Computed values

Hg3 S1 Se2 Te1 Zn1 (space group Pm, #6); HSE06; energy of mixing from Hg4Se2STe and Zn4Se2STe in the Pm structure: 7.343 meV/atom
MgAl5 (space group P1); PBEsol; phonon-limited resistivity at 300 K: 4.9 μΩ cm
As4 Mo1 Ta1 W2 (space group Amm2, #38); PBEsol; bulk modulus: 206 GPa
Pt1 Zr1 (space group Pmma, #51); r2SCAN; lowest optical phonon at the zone centre (negative if imaginary): 61.80 cm⁻¹
Al1 Ru3 Ti2 (space group P4/mmm, #123), (001) in-plane biaxial strain of +1.2%; HSE06; volume: 14.1 Å³/atom
Ni1 Si4 Ti1 (space group R3̄m, #166), +0.75% [112̄0] uniaxial strain; PBEsol (remark: without LO-TO splitting); highest zone-center phonon frequency: 417 cm-1
Hf1 Ru2 Sb2 Zr1 (space group P4̄m2, #115); HSE06; volume: 20.6 Å³/atom
Cs2Pb2I4ClBr (space group Amm2); r2SCAN; hole mass (harmonic mean over directions): 0.224 m_e; highest zone-centre vibration of the computed cell: 183.8 cm⁻¹
C2 F1 N1 O1 (space group P1̄, #2); r2SCAN+D3(BJ); formation energy: -0.49 eV/atom
Au2 Ca1 Ga1 Ge1 (space group I4mm, #107); r2SCAN+D3(BJ); density of states within about 0.2 eV of the Fermi level: 0.367 states/eV per atom
C1 V2 Zr1 (space group Cmcm, #63); r2SCAN; calculated band gap: 0.00 eV
Mg2 Ti3 (space group R3̄m, #166); LDA (VWN); net magnetic moment: 0.33 μB/atom
C2 Nb2 Zr1 (space group R3̄m, #166); PBEsol; lowest optical phonon at the zone centre (negative if imaginary): 122.8 cm⁻¹; resistivity from phonons at 300 K (in the basal plane): 20.02 μΩ cm; resistivity from phonons at 300 K (along c): 26.38 μΩ cm; electron-phonon coupling constant λ: 0.233; electrons' mean free path at 300 K: 12.30 nm
Ge1 O8 Si1 Sn2 (space group Cmmm, #65); B1WC; calculated smallest direct gap: 3.099 eV
diyttrium carbide electride (space group R3̄m, #166), (0001) in-plane biaxial strain of +1.6%; BEEF-vdW; volume: 23.5 Å³/atom; vs expt.: unstrained Y2C (R-3m): volume 22.71 Å³/atom (diffraction)
B1 Cu1 S2 (space group I4̄2d, #122), -1% [110] uniaxial strain; r2SCAN; lowest optical phonon at the zone centre (negative if imaginary): 104.4 cm⁻¹; mean electronic relative permittivity: 7.811; long-wavelength refractive index (mean over directions): 2.795